First-principles data

At the HSE06@PBE level, GeSiO4 (Pmn2_1) shows a theoretical band gap of 4.85 eV. According to DFT-PBEsol, MgZn2O3 (Cm) (Cm order with 44% unlike pairs) has a theoretical band gap of 1.38 eV. As measured, MgZn2O3 (alloy, P63mc) has a band gap of 3.99 eV (film, optical transmission). According to hybrid DFT (HSE06), Mg2SnSiN4 (Aem2) has a theoretical band gap of 2.69 eV. At the DFT-PBE level, Ti2TaNi3Ge3 (Amm2) (on the lattice of Ti2TaPd3Ge3) shows a theoretical band gap of 0.00 eV. According to DFT-PBEsol, Fe5Co2Ni3 (P4/mmm) ([001], [110] shear strain component = +2.25%) has a theoretical band gap of 0.00 eV. According to HSEsol, In6CrO12 (R-3) has a theoretical band gap of 1.76 eV. According to mBJ, MgIr2O4 (Fd-3m) (+3% isotropic strain within the (001) plane) has a theoretical band gap of 2.26 eV. At the r2SCAN+rVV10 level, Ga2OTeI2 (Pmm2) shows a theoretical band gap of 0.00 eV. At the GW (G0W0@PBE) level, germanium disulfide (GeS2) (P4_2/nmc) (-4.5% isotropic strain within the (001) plane) shows a theoretical band gap of 2.54 eV. In experiments on unstrained GeS2 (phase not stated), the band gap is 3.4 eV. According to AM05, GaBAsSb (Pmm2) has a theoretical band gap of 0.00 eV. According to PBE0, InScS3 (P6_3/mmc) has a theoretical band gap of 2.54 eV. At the DFT-PBE level, BaZrSn2O7 (Imma) shows a theoretical band gap of 2.08 eV. At the GW (G0W0@PBE) level, rock-salt lead selenide (+1% isotropic strain within the (111) plane) shows a theoretical band gap of 0.50 eV. Experimentally, unstrained PbSe (Fm-3m) has a band gap of 0.27 eV (powder, diffuse reflectance). According to WC, MgCd2S2Se (P3m1) has a theoretical band gap of 0.99 eV. According to DFT-PBE, Pb2Zn2SeSTe2 (P3m1) has a theoretical band gap of 0.64 eV. At the GW (G0W0@PBE) level, RbNbO3 (Pm-3m) shows a theoretical band gap of 2.20 eV.